{"compound": "RuRh2Pt", "space_group": "I-4m2", "system": "uniaxially strained by +1% along [001]", "method": "PET-OMat-S (machine-learned potential)", "total energy per atom referenced to zero strain [meV per atom]": 1.226, "uniaxial stress (tension positive) [GPa]": 2.718}
{"compound": "cubic BAs", "system": "uniaxially strained by +2% along [001]", "method": "r2SCAN meta-GGA", "total energy per atom referenced to zero strain [meV per atom]": 4.458, "uniaxial stress (tension positive) [GPa]": 5.296}
{"compound": "V4C2SSe", "space_group": "P-6m2", "method": "HSE03+SOC", "theoretical bandgap energy [eV]": 0.00}
{"compound": "AgCoP", "space_group": "F-43m", "method": "DFT (PBEsol)", "remark": "without LO-TO splitting", "highest optical phonon frequency at Γ [cm^-1]": 304}
{"compound": "SrAg2SnSi", "space_group": "I4mm", "method": "PET-OMAD-S (machine-learned potential)", "Voigt–Reuss–Hill shear modulus [GPa]": 30.37, "Young's modulus E in the Hill approximation [GPa]": 79.05, "c11 [GPa]": 109.4, "c12 [GPa]": 26.43, "c13 [GPa]": 56.91, "c33 [GPa]": 103.4}
{"compound": "HfMnIrRh", "space_group": "F-43m", "method": "r2SCAN meta-GGA", "formation enthalpy [eV atom⁻¹]": -0.84}
{"compound": "SrMg5", "space_group": "P6/mmm", "method": "DFT (PBEsol)", "average volume per atom [A^3/atom]": 27.1}
{"compound": "Ta3As", "space_group": "Pm-3n", "method": "revTPSS", "average volume per atom [A^3/atom]": 16.6, "experiment": "Ta3As (C2/c): volume = 17.00 Å³/atom (diffraction)"}